Li3Sc3Nb2C4 (R-3m) / PBEsol / net magnetic moment 0.00 μB per atom
K3LuCl6 (P21/c) / PBE / calculated least direct gap 5.13 eV
NH4HCO2 (Pc) / diffusion Monte Carlo on cohesion (with LDA's fixed nodes) / cohesive energy by diffusion Monte Carlo 4.07 eV per atom
Mn2AlB2 MAB phase / PBE / net magnetic moment 0.00 μB per atom
Ca2Fe2Si2N (C2/m) / r2SCAN / largest atomic moment 2.05 μB / magnetisation 0.00 T / size of the spin polarisation at Fermi level 0.0 % / lead of parallel spins over the best other order -194 meV per magnetic atom
Mn4O5(OH)3 (P1) / r2SCAN+U / largest atomic moment 3.32 μB / magnetisation 0.00 T / lead of parallel spins over the best other order -7.7 meV per magnetic atom
SrCaMnSb2 (Pna21) / r2SCAN / net magnetic moment 0.00 μB per atom
chalcopyrite CdSiAs2 (I-42d) / PET-MAD scaled to r2SCAN+rVV10, in a cluster expansion on structures that the potential relaxed and DFT didn't / disordering temperature 3292 K / temperature of full disorder by a learned potential's cluster expansion, scaled to DFT 3347 K / share of antisites at 1000 K by a learned potential's cluster expansion, scaled to DFT 0.0 % / ordering energy by a learned potential's cluster expansion, scaled to DFT 129 meV per atom
LiCoSbO4 (C2/m) / r2SCAN / density 5.71 g/cm³ / energy above competing phases 60 meV/atom / cohesive energy 4.50 eV/atom
Sr2CaZnSn2 (Pmc21) / HSE06 / volume 30.9 Å³ per atom
LiMnCrO3 (C2), double counting: following, kelvin: 600 / PBEsol+DMFT at 600 K, paramagnetic / gap of the paramagnet by DMFT 3.1 eV / paramagnet's largest lasting local moment along one axis by DMFT 4.8 μB / largest instantaneous local moment along one axis by DMFT 4.83 μB
RbGd2F7 (C2/m) / PBE / volume 14.8 Å³ per atom
TlI (I41/a) / HSE06 / calculated band gap 2.90 eV [measured: TlI (Cmcm): band gap = 2.8 eV]
Zr2V3Mn (R-3m) / r2SCAN / density 6.47 g/cm³ / cohesive energy 4.84 eV/atom / states at Fermi level 0.80 per eV per atom
PbNi3O6 (C2/m) / r2SCAN / formation energy -1.06 eV per atom
BaCd2O3 (Pmmn) / r2SCAN / net magnetic moment 0.00 μB per atom
LuOBr (P4/nmm) / HSEsol / volume 19.8 Å³ per atom [measured: volume = 19.73 Å³/atom (293 K, diffraction)]
cubic BAs (F-43m) / HISS / calculated band gap by HISS 2.16 eV / calculated excess of the least direct gap over the band gap by HISS 2.38 eV [measured: band gap = 1.82 eV (zincblende)]
LiMnF3 (R3) / a learned potential, on a structure that the potential relaxed and DFT didn't / volume by a learned potential, on a structure that it relaxed and DFT didn't 12.53 Å³ per atom / formation energy by a learned potential, on a structure that it relaxed and DFT didn't -3.005 eV per atom / energy above rivals by a learned potential, on a structure that it relaxed and DFT didn't 77 meV per atom
PbSeO4 (P21/c) / HSE06 / calculated least direct gap 5.20 eV / calculated band gap with spin-orbit coupling 4.83 eV / density 6.28 g/cm³ / energy above competing phases -96 meV/atom [measured: band gap = 4.3 eV (powder, diffuse reflectance), density = 6.37 g/cm³ (293 K)]
Sb2O5 (C2/c) / r2SCANh / calculated least direct gap 2.34 eV / calculated band gap with spin-orbit coupling 2.32 eV / density 6.74 g/cm³ / energy above competing phases -129 meV/atom [measured: density = 6.7 g/cm³; Sb2O5 (phase not stated): band gap = 3.0 eV (anodic passive film on the metal)]
CsTiI3 (P63/mmc) / r2SCAN+rVV10 / formation energy -1.31 eV per atom
Rb4Fe10O17 (R3) / r2SCAN / formation energy -1.69 eV per atom
Li5LuS4 (P-42m) / r2SCAN / calculated band gap 3.61 eV